tetragonal Ce2RuAlO6 (P4/mmm, no. 123); GGA-PBEsol; volume 11 Å³/atom
tetragonal ordered Ge0.25Sn0.75O (P4mm, no. 99); rev-vdW-DF2; volume 17 Å³/atom
rhombohedral ordered Cd0.5Hg0.5Te (R3m, no. 160); PW91; volume 36 Å³/atom
InGa2BAs4 (P3m1); GGA-PBE; volume 23 Å³/atom
tetragonal Ba2SnTiO6 (P4/mmm, no. 123); GGA-PBEsol; volume 13 Å³/atom
rock-salt SnTe, uniaxial [110] strain of +2.4%; GGA-PBEsol; volume 31 Å³/atom; vs observed: unstrained SnTe (Fm-3m): volume = 31.55 Å³/atom (diffraction)
Sr2ZrVO6 (P4/mmm); PET-OMat-S (machine-learned potential); volume 13 Å³/atom
rhombohedral LaIr3 (R-3m, no. 166), uniaxial [1-100] strain of +2%; r²SCAN; volume 19 Å³/atom
fcc Cu; GFN1-xTB (tight binding); volume 14 Å³/atom; vs observed: volume = 11.81 Å³/atom (diffraction)
Pt5InAs (P4/mmm), +1% biaxial strain in the (100) plane; GGA-PBE; volume 17 Å³/atom
tetragonal TiPdGe (P4/nmm, no. 129); r²SCAN; volume 16 Å³/atom; vs observed: TiPdGe (P-62m): volume = 15.52 Å³/atom (293 K, diffraction)
PtGe (F-43m); RPBE; volume 23 Å³/atom; vs observed: PtGe (Pnma): volume = 16.08 Å³/atom (diffraction)
CuPt-type In0.5Al0.5P, P = 0.5 GPa; GGA-PBEsol; volume 23 Å³/atom
ZrTiGe2 (Amm2), +0.75% uniaxial strain along [100]; GGA-PBE; volume 18 Å³/atom
orthorhombic ordered InTe0.5S0.5 (Fmmm, no. 69); r²SCAN; volume 30 Å³/atom
tetragonal TaCrC2 (P4/mmm, no. 123), P = 5 GPa; GGA-PBEsol; volume 10 Å³/atom
hexagonal NbReS4 (P-6m2, no. 187); rev-vdW-DF2; volume 18 Å³/atom
rhombohedral ordered Sn0.5Ge2.5N4 (R-3m, no. 166); GGA-PBE; volume 11 Å³/atom
orthorhombic YGa2N3 (Immm, no. 71); WC; volume 11 Å³/atom
α-Si3N4 (P31c, no. 159); GFN1-xTB (tight binding); volume 11 Å³/atom; vs observed: volume = 10.49 Å³/atom (diffraction)
rhombohedral SrHfP2 (R-3m, no. 166), P = 1.5 GPa; GGA-PBEsol; volume 21 Å³/atom
monoclinic SnMoTe4 (P2/m, no. 10); optB88-vdW; volume 31 Å³/atom
monoclinic Zn3Cd4SeTe6 (Cm, no. 8); PBE+D3; volume 31 Å³/atom
Cs2PbMgBr6 (Pmm2); DFT-LDA; volume 34 Å³/atom
rhombohedral BaAl2PbO6 (R32, no. 155), P = 3 GPa; PET-OMAD-S (machine-learned potential); volume 11 Å³/atom
B2 RbBr; GGA-PBE; volume 37 Å³/atom; vs observed: RbBr (Fm-3m): volume = 40.65 Å³/atom (diffraction)
LuScSi2O7 (C2), +0.8% biaxial strain in the (010) plane; GGA-PBE; volume 12 Å³/atom
WTi2VSe8 (Cmm2); r²SCAN; volume 22 Å³/atom
Sn2C (I41/amd); PBE+D3(BJ); volume 18 Å³/atom
zinc-blende BP (F-43m); r2SCAN+D3(BJ)-ATM; volume 12 Å³/atom; vs observed: volume = 11.77 Å³/atom (diffraction)
tetragonal ThFe4Al8 (I4/mmm, no. 139), uniaxial [110] strain of +1.5%; MACE-MPA-0 (machine-learned potential); volume 15 Å³/atom
GaAl4As5 (R3m), +1.2% uniaxial strain along [0001]; GFN1-xTB (tight binding); volume 22 Å³/atom